Computed values

formula	space group	case	functional	remark	result	observed
CuAlSTe	Cc	biaxially strained by +1% in the (001) plane	DFT (PBEsol)	-	volume 22 Å³/atom	-
Mo2Pt3Ni	P-6m2	-	DFT (r2SCAN)	-	volume 15 Å³/atom	-
beta-Nb2N	P-31m	-	optB88-vdW	-	volume 14 Å³/atom	-
W2V3C5	P-6m2	-	WC	-	calculated E_g 0.0 eV	-
HfSn2SiO8	I-4m2	-	PET-OMat-S (machine-learned potential)	-	volume 12 Å³/atom	-
Sn2Se	P63/mmc	-	HISS	doubtful: it relaxed to a cell whose proportions differ from the given one's by over 8%; without LO-TO splitting	top zone-centre optical mode 145 1/cm	-
TiRh7	Fm-3m	biaxially strained by +2% in the (001) plane	DFT (LDA)	-	N(E) within ~0.2 eV of E_F 0.873 states/eV per atom; strain energy per atom 14.69 meV atom⁻¹; half-trace of the in-plane stress tensor (compression negative) 8.611 GPa	-
FeNbVO6	P1	-	DFT (PBEsol)	-	net spin moment 0.4 μB/atom	-
PdAlO2	R-3m	-	BEEF-vdW	-	volume 11 Å³/atom	-
Ag3PS4	P-43m	-	MS2	-	volume 22 Å³/atom	Ag3PS4 (Pmn21): volume 21.32 Å³/atom (diffraction)
Sn3S2I2	C2/m	-	DFT (PBEsol)	-	hole effective mass (harmonic mean over directions) 0.224 mₑ; max. Γ phonon freq. (computed cell) 229.9 1/cm	-
Hf2CuH2	I4/mmm	constrained to the Hf2PdH2 lattice	OFR2	-	N(E) within ~0.2 eV of E_F 0.617 states/eV per atom	-
Ga5P3As2	Cm	-	DFT (PBEsol)	-	cell length a 12.96 angstrom; unit-cell edge length b 3.908 angstrom; c 9.567 angstrom; density 4.660 g/cc; mean nearest-neighbour distance 2.372 angstrom; ∠(a, c) of the conventional cell 119.5 degrees	-
SrMg2Sn2	I4/mmm	-	DFT (PBEsol)	-	volume 28 Å³/atom	-
B6C	R-3m	-	hybrid DFT (HSE06)	doubtful	calculated E_g 0.2 eV	-
IrO2	Pa-3	-	vdW-DF	-	N(E) within ~0.4 eV of E_F 0.655 states/eV per atom	-